{"formula": "tetragonal Sr₈BaLaZn₂", "sg": "#139", "xc": "WC", "volume [Å³/atom]": 40}
{"formula": "hexagonal RbBaCO₃F", "sg": "#187", "xc": "vdW-DF3-opt2", "remark": "without LO-TO splitting", "highest zone-center phonon frequency [cm-1]": 1362}
{"formula": "rhombohedral KSnAs", "sg": "#160", "xc": "GGA-PBEsol", "remark": "doubtful", "static dielectric constant": 13}
{"formula": "NbTaW2Si2", "sg": "Fmm2", "xc": "HSE06 hybrid DFT", "lowest optical phonon at the zone centre (negative if imaginary) [cm⁻¹]": 85.04}
{"formula": "orthorhombic Hf₂TaSn", "sg": "#63", "xc": "r2SCAN meta-GGA", "formation energy [eV/atom]": -0.2}
{"formula": "hexagonal WC", "case": "+1.5% biaxial strain parallel to (112̄0)", "xc": "r²SCAN+SOC", "volume [Å³/atom]": 11, "measured": "unstrained WC (P-6m2): volume = 10.38 Å³/atom (300 K, diffraction)"}
{"formula": "Cs4HCl2Br", "sg": "P2/m", "xc": "PET-OMAD-S+D3(BJ) (machine-learned potential)", "formation energy [eV/atom]": -1.6}
{"formula": "monoclinic CaSn₅Te₆", "sg": "#12", "xc": "PET-OMat-S (machine-learned potential)", "bulk modulus [GPa]": 41}